Simulation summary

| Compound | Space group | System | Theory | Remark | Result | expt. |
|---|---|---|---|---|---|---|
| Mg2S3Te2Zn3 | R3m, No. 160 | -1% uniaxial strain along [1-100] | HSE | - | lowest optical phonon at the zone centre (negative if imaginary) 29.55 cm⁻¹ | - |
| CaFe2O3 | Immm, No. 71 | - | MACE-MPA-0 (machine-learned potential) | - | volume 12 Å³ per atom | - |
| AsB4P2Sb | Amm2, No. 38 | - | GFN1-xTB (tight binding) | - | bulk modulus 146 GPa | - |
| In2PTe | P4/mmm, No. 123 | - | DFT-LDA | - | density of states within about 0.4 eV of the Fermi level 0.288 states/eV per atom | - |
| Se3Y2 | R-3c, No. 167 | - | HSE | - | bulk modulus 63 GPa | - |
| Ga2In2S2SeTe | Pm, No. 6 | - | DFT-LDA | - | volume 23 Å³ per atom | - |
| YAgF4 | P4/mmm | - | HSE | - | calculated smallest direct gap 4.793 eV; median energy of the optical transitions 14.11 eV | - |
| chalcopyrite AgGaTe2 | - | +3.6% shear strain between [100] and [001] | HSE | - | calculated smallest direct gap 1.142 eV; energy relative to the unstrained cell 3.109 meV/atom; shear stress 0.895 GPa | unstrained AgGaTe2 (I-42d): band gap = 1.32 eV |
| MoNi2Ti3 | P4/mmm, No. 123 | - | GGA-PBEsol | - | density of states within about 0.4 eV of the Fermi level 1.074 states/eV per atom | - |
| CHfInV | P-3m1, No. 164 | - | GGA-PBEsol | - | density of states within about 0.2 eV of the Fermi level 0.569 states/eV per atom; shear modulus (Hill average) 97.63 GPa; Young's modulus (Hill average) 239.0 GPa; elastic constant C11 278.9 GPa; elastic constant C12 64.79 GPa; elastic constant C13 89.65 GPa | - |
| GaInSe2 | P3m1, No. 156 | +4.5% shear strain between [11-20] and [0001] | r²SCAN+D3(BJ) | without LO-TO splitting | highest zone-center phonon 271 cm⁻¹ | - |
| Co2FeSb | I4/mmm, No. 139 | -1.5% biaxial strain in the (001) plane, other dimensions held | CHGNet 0.3.0 (machine-learned potential) | - | lowest optical phonon at the zone centre (negative if imaginary) 70.31 cm⁻¹ | - |
| InLiSe2 | R-3m, No. 166 | - | HSE | - | volume 21 Å³ per atom | - |
| EuNi3 | R-3m, No. 166 | - | GGA-PBEsol | - | bulk modulus 88 GPa | - |
| GeP2 | Pa-3 | at 16 GPa | GGA-PBEsol | - | density of states within about 0.4 eV of the Fermi level 0.184 states/eV per atom | - |
| NiPZr | P63/mmc, No. 194 | - | LDA (VWN) | - | calculated band gap 0.0 eV | - |
| CrMn2Pt | P4/mmm | - | HSE | doubtful: it includes the strain energy of another functional's geometry | formation energy -0.2 eV per atom | - |
| Mo2Si4TaV | Pmm2, No. 25 | - | GGA-PBEsol | - | lowest optical phonon at the zone centre (negative if imaginary) 42.57 cm⁻¹ | - |
| GeH3Rb | P21/m, No. 11 | - | GGA-PBEsol | - | bulk modulus 13 GPa | - |
| F6MoNi | R-3, No. 148 | - | DFT-LDA | doubtful: it relaxed to a cell whose proportions differ from the given one's by over 8% | bulk modulus 80 GPa | - |
| Al2As2InN | I-4m2, No. 119 | +2% biaxial strain in the (001) plane | r²SCAN | - | volume 19 Å³ per atom | - |
| L21 MnRh2Si | - | - | HSE | - | density of states within about 0.2 eV of the Fermi level 0.231 states/eV per atom; spin polarisation near the Fermi level 86.89 %; largest spin moment on one atom 4.133 μB | - |
| CuPt-ordered AlAs2Ga | R3m, No. 160 | +0.75% biaxial strain in the (0001) plane | GFN1-xTB (tight binding) | - | energy relative to the unstrained cell 0.957 meV/atom; mean in-plane stress, positive in tension 0.889 GPa | - |
| ZrTaTiSi6 | P2 | - | PET-OMAD-S (machine-learned potential) | - | bulk modulus 145 GPa | - |
| BGa5InSb7 | R3m, No. 160 | - | r²SCAN | - | volume 28 Å³ per atom | - |
| CaMg2Ag2 | I4/mmm | - | PBEsol+D3 | - | density of states within about 0.2 eV of the Fermi level 0.492 states/eV per atom | - |
| As4Cl4SeTe3 | P1, No. 1 | - | r²SCAN+D3(BJ) | doubtful: the cell and its end members may not have kept one structure | energy of mixing from AsSeCl and AsTeCl in the C2/m structure 4.476 meV/atom | - |
| Na4H3F | I4/mmm | - | RPA@r²SCAN | - | formation energy -1.0 eV per atom | - |
| GeN2Sr | I-42d, No. 122 | - | HSE | - | calculated smallest direct gap 4.030 eV; hole mass (harmonic mean over directions) 1.001 m_e | - |
| CsRbK2O4 | C2 | - | r²SCAN | - | electron effective mass 1.02 electron masses | - |
| Al3Hf2MnTi | P6mm, No. 183 | - | r²SCAN | doubtful | formation energy -0.4 eV per atom | - |
| half-Heusler BiRhZr | - | -2% biaxial strain in the (001) plane | MACE-MPA-0+D3(BJ) (machine-learned potential) | - | energy relative to the unstrained cell 12.55 meV/atom; mean in-plane stress, positive in tension -4.738 GPa | - |